Crystal, Space group, Theory, Result, expt.
CuAlSiSe4, #40, GGA-PBE, density 4.294 g/cm³; mean distance to the nearest neighbour 2.334 Å; lattice constant a 7.939 Å; lattice constant b 7.775 Å; lattice constant c 10.89 Å, CuAlSiSe4 (tetragonal): density 4.23 g/cm³
ordered AlP0.25Sb0.75, #25, r²SCAN, density 3.877 g/cm³; mean distance to the nearest neighbour 2.531 Å; lattice constant a 4.243 Å; lattice constant b 8.507 Å; lattice constant c 5.983 Å; mean distance from the Al site to its 4 nearest neighbours 2.602 Å, -
rock-salt LaS, Fm-3m, GGA-PBEsol, density 5.800 g/cm³; mean distance to the nearest neighbour 2.903 Å; lattice constant a 5.807 Å; mean distance from the S site to its 6 nearest neighbours 2.903 Å, "density 5660 kg/m³, or 5.66 g/cm³, a = 5.854 Å (cubic)"
TaNbHfN3, #38, r²SCAN, density 12.29 g/cm³; mean distance to the nearest neighbour 2.239 Å; lattice constant a 2.882 Å; lattice constant b 2.987 Å; lattice constant c 15.53 Å; mean distance from the Hf site to its 6 nearest neighbours 2.262 Å, -
Pb3PtS8, #166, GGA-PBE, density 5.654 g/cm³; mean distance to the nearest neighbour 2.533 Å; lattice constant a 7.773 Å; lattice constant c 18.07 Å; mean distance from the Pb site to its 6 nearest neighbours 2.717 Å, -
wurtzite InP, #186, GGA-PBE, density 4.589 g/cm³; mean distance to the nearest neighbour 2.576 Å; lattice constant a 4.203 Å; lattice constant c 6.896 Å; mean distance from the In site to its 4 nearest neighbours 2.578 Å, "InP (P63mc): a = 4.142, c = 6.801 Å (nanostructure, X-ray diffraction); InP (zincblende, F-43m): density 4.8 g/cm³"
TiSeS, #156, r²SCAN+D3(BJ), density 4.235 g/cm³; mean distance to the nearest neighbour 2.457 Å; lattice constant a 3.467 Å; lattice constant c 11.97 Å; mean distance from the Ti site to its 6 nearest neighbours 2.482 Å, -
Tl2IBr, P4/mmm, GGA-PBEsol, density 6.678 g/cm³; mean distance to the nearest neighbour 3.367 Å; lattice constant a 4.761 Å; lattice constant c 6.753 Å; mean distance from the I site to its 6 nearest neighbours 3.370 Å, -